| formula | space group | case | functional | remark | result | experiment |
|---|---|---|---|---|---|---|
| Ti6O | P-31m | +3.6% uniaxial strain along [0001] | PBEsol+DMFT | - | maximum long-time d-shell magnetic moment in the paramagnetic phase 0.140 μ_B; largest instantaneous d-shell magnetic moment 1.653 μ_B; quasiparticle mass renormalization 1.266 | - |
| AsGa2Mg4N8P | Pm, monoclinic | - | DFT-PBEsol | - | orientationally averaged electronic relative permittivity ε_r,∞ 4.918; directionally averaged long-wavelength refractive index 2.217 | - |
| Cu4Ni2Sb3Sn3 | R32, rhombohedral | ε_biax = +3% in the (11-20) plane | MGGAC | - | N(E) within ~0.4 eV of E_F 0.393 states/eV per atom | - |
| AlCdSbTe | R3m, rhombohedral | - | PET-OMAD-S+D3(BJ) (machine-learned potential) | - | formation enthalpy -0.15 eV/atom | - |
| LiNiScSi | F-43m, cubic | ε_biax = +1.2% in the (001) plane | DFT-PBEsol | - | atomic volume 13.1 Å3/atom | - |
| CoHf2IrSi4Zr2 | C222, orthorhombic | - | DFT (LDA) | - | theoretical bandgap 0.00 eV | - |
| Al4Co3Ni | Im-3m, cubic | - | DFT-PBEsol | - | atomic volume 11.4 Å3/atom | - |
| layered perovskite O4Sr2Ti | - | strained +1.5% in shear between [100] and [001] | DFT-PBEsol | - | min. optical phonon freq. at Γ (imag. as negative) 112.7 1/cm; orientationally averaged electronic relative permittivity ε_r,∞ 5.027; directionally averaged long-wavelength refractive index 2.242 | unstrained O4Sr2Ti (I4/mmm): electronic permittivity 4.5 (powder, infrared reflectivity fit) |
| CsMnSe2 | I-4m2, tetragonal | - | DFT-PBEsol | without LO-TO splitting | top zone-centre optical mode 236 1/cm | - |
| BiLaNi | P63/mmc, hexagonal | - | optB88-vdW | - | min. optical phonon freq. at Γ (imag. as negative) -83.82 1/cm | - |
| PdNiP | P-62m | - | PBEsol+DMFT | - | maximum long-time d-shell magnetic moment in the paramagnetic phase 0.056 μ_B; largest instantaneous d-shell magnetic moment 0.991 μ_B; quasiparticle mass renormalization 1.165 | - |
| BeCs4Sb2 | R-3m, rhombohedral | - | DFT-PBEsol | - | formation enthalpy -0.37 eV/atom | - |